crystal, symmetry, case, functional, remark, result, expt.
Co2Fe2Ni, "I4mm, No. 107", -, MEAM (force field), -, shear modulus (Hill average) 70.79 GPa; Young's modulus (Hill average) 188.9 GPa, -
HfSSe, "P3m1, No. 156", -, optB88-vdW, -, shear modulus (Hill average) 25.55 GPa; Young's modulus (Hill average) 62.91 GPa; elastic constant C11 134.1 GPa; elastic constant C12 27.46 GPa; elastic constant C13 11.41 GPa, -
ε-InSe, P-6m2, -, PET-MAD-S 1.6+D3(BJ) (machine-learned potential), -, shear modulus (Hill average) 15.46 GPa; Young's modulus (Hill average) 39.40 GPa; elastic constant C11 69.36 GPa; elastic constant C12 24.10 GPa; elastic constant C13 12.66 GPa; elastic constant C33 39.00 GPa, -
1T-HfSe2, -, -, PBE+D3(BJ), -, shear modulus (Hill average) 27.47 GPa; Young's modulus (Hill average) 66.13 GPa; elastic constant C11 121.1 GPa; elastic constant C12 23.39 GPa; elastic constant C13 9.07 GPa, -
ordered W0.125Mo0.875, "P2/m, No. 10", -, EAM (force field), -, shear modulus (Hill average) 128.9 GPa; Young's modulus (Hill average) 334.5 GPa, -
In2AlGaSbAs3, R3m, -, MACE-MPA-0 (machine-learned potential), -, shear modulus (Hill average) 22.16 GPa; Young's modulus (Hill average) 58.10 GPa; elastic constant C11 85.68 GPa; elastic constant C12 35.46 GPa; elastic constant C13 30.75 GPa; elastic constant C33 95.71 GPa, -
PtIn2, "I4/mcm, No. 140", with the lattice vectors of PtTl2, DFT-PBE, -, shear modulus (Hill average) 20.36 GPa; Young's modulus (Hill average) 53.29 GPa; elastic constant C11 77.92 GPa; elastic constant C12 28.86 GPa; elastic constant C13 19.92 GPa; elastic constant C33 131.3 GPa, -
WN, "P63mc, No. 186", -, CHGNet 0.3.0 (machine-learned potential), -, shear modulus (Hill average) 37.88 GPa; Young's modulus (Hill average) 108.4 GPa; elastic constant C11 306.5 GPa; elastic constant C12 231.1 GPa; elastic constant C13 214.8 GPa; elastic constant C33 461.4 GPa, WN (phase not stated): Young's modulus = 390 GPa (single crystal)
cubic SrSnO3, Pm-3m, -, rigid-ion Morse (force field), -, shear modulus (Hill average) 92.95 GPa; Young's modulus (Hill average) 232.4 GPa; elastic constant C11 288.3 GPa; elastic constant C12 88.61 GPa; elastic constant C44 88.62 GPa, -
Ta2VAl9, "Fmmm, No. 69", -, MACE-MPA-0 (machine-learned potential), -, shear modulus (Hill average) 101.1 GPa; Young's modulus (Hill average) 248.0 GPa; Poisson's ratio (Hill average) 0.227; longitudinal speed of sound in a polycrystal 6.878 km/s; transverse speed of sound in a polycrystal 4.088 km/s; elastic Debye temperature 546.4 K, -
Cs2FCl, "R-3m, No. 166", -, vdW-DF-cx, -, shear modulus (Hill average) 9.59 GPa; Young's modulus (Hill average) 25.00 GPa; elastic constant C11 30.29 GPa; elastic constant C12 13.26 GPa; elastic constant C13 18.01 GPa, -
cubic BaZrO3, "Pm-3m, No. 221", initial space group R3m, DFT-PBE, -, shear modulus (Hill average) 91.48 GPa; Young's modulus (Hill average) 227.8 GPa; elastic constant C11 288.9 GPa; elastic constant C12 78.87 GPa; elastic constant C44 83.43 GPa, "shear modulus = 103 GPa (cubic perovskite), Young's modulus = 240.5 GPa (polycrystal, 96% dense, 298 K)"
NbRuRhCo, "Pmmm, No. 47", -, PET-OMat-S (machine-learned potential), -, shear modulus (Hill average) 124.0 GPa; Young's modulus (Hill average) 315.9 GPa; Poisson's ratio (Hill average) 0.274; longitudinal speed of sound in a polycrystal 6.137 km/s; transverse speed of sound in a polycrystal 3.424 km/s; elastic Debye temperature 471.3 K, -
Bi4PO4I, C2/m, -, SevenNet-l3i5 (machine-learned potential), -, shear modulus (Hill average) 24.84 GPa; Young's modulus (Hill average) 63.33 GPa; Poisson's ratio (Hill average) 0.275; longitudinal speed of sound in a polycrystal 3.053 km/s; transverse speed of sound in a polycrystal 1.701 km/s; elastic Debye temperature 206.2 K, -
YInN2, "P-3m1, No. 164", -, PET-OMat-S (machine-learned potential), -, shear modulus (Hill average) 93.16 GPa; Young's modulus (Hill average) 232.8 GPa; elastic constant C11 296.4 GPa; elastic constant C12 93.12 GPa; elastic constant C13 79.29 GPa; elastic constant C33 296.7 GPa, -
HgCd3S2Se2, "P3m1, No. 156", -, SevenNet-0 (machine-learned potential), -, shear modulus (Hill average) 13.40 GPa; Young's modulus (Hill average) 36.66 GPa; elastic constant C11 66.23 GPa; elastic constant C12 40.49 GPa; elastic constant C13 33.25 GPa; elastic constant C33 71.32 GPa, -
ZrTaAlC, "P-6m2, No. 187", -, MACE-MPA-0 (machine-learned potential), -, shear modulus (Hill average) 88.98 GPa; Young's modulus (Hill average) 223.2 GPa; highest zone-centre vibration of the computed cell 509.5 cm⁻¹; energy relative to the P-3m1 order -21.39 meV/atom; Poisson's ratio (Hill average) 0.254; longitudinal speed of sound in a polycrystal 5.723 km/s, -
La2YLuO6, "P21/c, No. 14", -, MACE-MPA-0 (machine-learned potential), -, shear modulus (Hill average) 63.74 GPa; Young's modulus (Hill average) 165.8 GPa, -
WMo3S8, Cm, -, r²SCAN+D3(BJ)-ATM, -, shear modulus (Hill average) 38.02 GPa; Young's modulus (Hill average) 92.84 GPa; Poisson's ratio (Hill average) 0.221, -
Pb3SnTe4, "P4/mmm, No. 123", -, GFN1-xTB (tight binding), -, shear modulus (Hill average) 52.04 GPa; Young's modulus (Hill average) 133.0 GPa; elastic constant C11 175.2 GPa; elastic constant C12 147.0 GPa; elastic constant C13 -19.53 GPa; elastic constant C33 331.2 GPa, -
SnPb7, Pmm2, -, MACE-MPA-0 (machine-learned potential), -, shear modulus (Hill average) 3.05 GPa; Young's modulus (Hill average) 8.81 GPa, -
InSbNAs, P3m1, -, DFT (LDA), -, shear modulus (Hill average) 22.42 GPa; Young's modulus (Hill average) 61.21 GPa; elastic constant C11 106.7 GPa; elastic constant C12 81.15 GPa; elastic constant C13 41.29 GPa; elastic constant C33 139.8 GPa, -
ordered Sn0.5Si0.5O2, "C2221, No. 20", with the lattice vectors of GeSiO4, DFT-PBE, -, shear modulus (Hill average) 15.00 GPa; Young's modulus (Hill average) 35.98 GPa, -
Sr2PVO6, "P4/mmm, No. 123", -, MACE-MPA-0 (machine-learned potential), -, shear modulus (Hill average) 83.01 GPa; Young's modulus (Hill average) 207.7 GPa; elastic constant C11 227.7 GPa; elastic constant C12 100.7 GPa; elastic constant C13 91.15 GPa; elastic constant C33 228.5 GPa, -
GaB2AsSb2, "Imm2, No. 44", -, PET-OMAD-S+D3(BJ) (machine-learned potential), -, shear modulus (Hill average) 57.64 GPa; Young's modulus (Hill average) 143.4 GPa; Poisson's ratio (Hill average) 0.244; Vickers hardness (empirical estimate) 8.704 GPa; longitudinal speed of sound in a polycrystal 5.292 km/s; transverse speed of sound in a polycrystal 3.080 km/s, -
ordered HgS0.5Se0.5, "Pmc21, No. 26", -, Stillinger-Weber (force field), -, shear modulus (Hill average) 21.31 GPa; Young's modulus (Hill average) 57.09 GPa; Poisson's ratio (Hill average) 0.340; longitudinal speed of sound in a polycrystal 3.312 km/s; transverse speed of sound in a polycrystal 1.632 km/s; elastic Debye temperature 182.8 K, -
Fe2CoPt, "Cmmm, No. 65", -, MACE-MPA-0 (machine-learned potential), -, shear modulus (Hill average) 81.95 GPa; Young's modulus (Hill average) 217.3 GPa; Poisson's ratio (Hill average) 0.326; longitudinal speed of sound in a polycrystal 5.211 km/s; transverse speed of sound in a polycrystal 2.647 km/s; elastic Debye temperature 375.8 K, -
InAlNSb, R3m, -, PET-MAD-S 1.6 (machine-learned potential), -, shear modulus (Hill average) 24.65 GPa; Young's modulus (Hill average) 66.07 GPa; elastic constant C11 101.5 GPa; elastic constant C12 46.99 GPa; elastic constant C13 46.17 GPa; elastic constant C33 144.5 GPa, -
Mn3Co2O5, "R-3m, No. 166", -, rigid-ion Morse (force field), -, shear modulus (Hill average) 81.36 GPa; Young's modulus (Hill average) 204.3 GPa; elastic constant C11 246.9 GPa; elastic constant C12 88.36 GPa; elastic constant C13 82.13 GPa; elastic constant C33 255.9 GPa, -
Ag2ZnSnTe4, "Ama2, No. 40", -, SevenNet-0 (machine-learned potential), -, shear modulus (Hill average) 6.39 GPa; Young's modulus (Hill average) 18.05 GPa; highest zone-centre vibration of the computed cell 176.7 cm⁻¹; energy relative to the I-4 order 38.60 meV/atom; Poisson's ratio (Hill average) 0.412; longitudinal speed of sound in a polycrystal 2.751 km/s, -
Ta2W4CN5, "P3m1, No. 156", -, PET-OMat-S (machine-learned potential), -, shear modulus (Hill average) 219.1 GPa; Young's modulus (Hill average) 544.7 GPa; elastic constant C11 592.4 GPa; elastic constant C12 261.2 GPa; elastic constant C13 178.9 GPa; elastic constant C33 764.4 GPa, -
W4CoAg, R-3m, -, EAM (force field), doubtful: it relaxed to a cell whose proportions differ from the given one's by over 8%, shear modulus (Hill average) 58.09 GPa; Young's modulus (Hill average) 160.3 GPa; elastic constant C11 355.8 GPa; elastic constant C12 188.5 GPa; elastic constant C13 166.1 GPa; elastic constant C33 274.7 GPa, -